DFT results

PET-OMAD-S (machine-learned potential) predicts that ZrN (P6̄2m) (+2.4% biaxial strain parallel to (0001)) has a volume of 13.3 Å³ per atom. Experimentally, unstrained ZrN (Fm-3m) has a volume of 11.99 Å³/atom (diffraction).